Computed values

rock-salt BaTe (space group #225)
functional: DFT-LDA
remark: without LO-TO splitting
ω_max(Γ): 100 cm⁻¹

Mg3Sb2 (space group P-3m1), at 1 GPa
functional: revPBE
volume per atom: 27.0 Å3/atom
experimental value: Mg3Sb2 (P-3m1) at ambient pressure: volume = 26.18 Å³/atom (diffraction)

TiTaB2 (space group #123), in the TiTaC2 lattice
functional: GGA-PBEsol
Debye temperature from elastic wave velocities: 628.0 K

Rb3TaO8 (space group #121)
functional: GGA-PBEsol
B0: 32 GPa

B1 MgS
functional: rev-vdW-DF2
CBM effective mass: 0.34 m_0

rock-salt TiC, +2.4% (001) biaxial strain, out-of-plane dimension fixed
functional: r²SCAN
electron-phonon resistivity at 300 K: 15.1 μΩ-cm
experimental value: unstrained TiC (Fm-3m): resistivity = 70 μΩ cm (ceramic, 293 K)

fluorite-type SrF2
functional: DFT-LDA
B0: 85 GPa
experimental value: bulk modulus = 71.4 GPa (adiabatic)

SrAl2Si2 (space group #164)
functional: GGA-PBEsol
remark: doubtful
electron-phonon resistivity at 300 K: 53.9 μΩ-cm

Ti2VCN2 (space group #156)
functional: GGA-PBEsol
D(E) averaged from about 0.2 eV below to about 0.2 eV above EF: 0.442 states/eV per atom
isotropic shear modulus μ (Hill approximation): 208.1 GPa
Young's modulus (Voigt–Reuss–Hill average): 508.2 GPa
C11: 570.9 GPa
C12: 151.8 GPa
C13: 185.8 GPa

NaInO2 (space group R-3m), +3.6% biaxial strain in the (0001) plane, other dimensions held
functional: SevenNet-l3i5 (machine-learned potential)
total energy per atom referenced to zero strain: 26.12 meV/atom
average in-plane normal stress (+ tensile, − compressive): 8.317 GPa

NbCu (space group P63/mmc)
functional: MACE-MPA-0 (machine-learned potential)
enthalpy of formation: 0.60 eV per atom

TiW2CN2 (space group #187)
functional: r²SCAN
volume per atom: 10.1 Å3/atom

face-centered cubic Pd, under biaxial strain of -1% in the (001) plane
functional: GGA-PBEsol
ρ_calc: 12.20 g/cm3
average nearest-neighbour interatomic distance: 2.714 Å
minimum first-shell distance around Pd: 2.714 Å
maximum distance from Pd to its first-shell neighbors: 2.748 Å
(001) out-of-plane strain: 1.495 %
experimental value: unstrained Pd (fcc, Fm-3m): density = 12.03 g/cm³ (298 K)

Ni3CdN (space group #221), under biaxial strain of +2% in the (001) plane
functional: AM05
D(E) averaged from about 0.2 eV below to about 0.2 eV above EF: 0.673 states/eV per atom
total energy per atom referenced to zero strain: 9.055 meV/atom
average in-plane normal stress (+ tensile, − compressive): 6.373 GPa

B2 TiRu (space group Pm-3m), +1% biaxial strain in the (001) plane
functional: GGA-PBEsol
phonon-limited basal-plane resistivity at room temperature: 5.473 μΩ-cm
e-ph resistivity at room temperature (I ∥ c): 5.420 μΩ-cm
electron-phonon coupling parameter: 0.141
electron mean free path (EMFP) at room temperature: 33.08 nm

B1 NaI
functional: WC
calculated energy gap: 3.60 eV
experimental value: band gap = 5.9 eV

TiNbC (space group #156)
functional: GGA-PBEsol
enthalpy of formation: -0.60 eV per atom

CaAlSiH (space group #156)
functional: GGA-PBEsol
volume per atom: 16.8 Å3/atom

NaLiBr2 (space group P4/mmm)
functional: SCAN
remark: doubtful: it includes the strain energy of another functional's geometry
alloy formation enthalpy from the Fm-3m parent compounds NaBr and LiBr: 22.12 meV/atom

ordered Ta0.5Nb0.5C (space group #115)
functional: PET-OMAD-S (machine-learned potential)
enthalpy of formation: -0.01 eV per atom

ScGaN2 (space group P3m1), +3% biaxial strain in the (0001) plane
functional: GGA-PBEsol
speed of sound (shear waves, polycrystal): 3.300 km/s
Debye temperature from elastic wave velocities: 469.3 K

Ti3BPb (space group #221)
functional: r²SCAN
D(E) averaged from about 0.2 eV below to about 0.2 eV above EF: 0.706 states/eV per atom

HfZrC2 (space group P-6m2)
functional: GGA-PBEsol
D(E) averaged from about 0.2 eV below to about 0.2 eV above EF: 0.095 states/eV per atom

BN (space group #216), under biaxial strain of +0.5% in the (111) plane
functional: r²SCAN
orientationally averaged effective hole mass (harmonic average): 0.503 m_0
total energy per atom referenced to zero strain: 0.844 meV/atom
average in-plane normal stress (+ tensile, − compressive): 5.265 GPa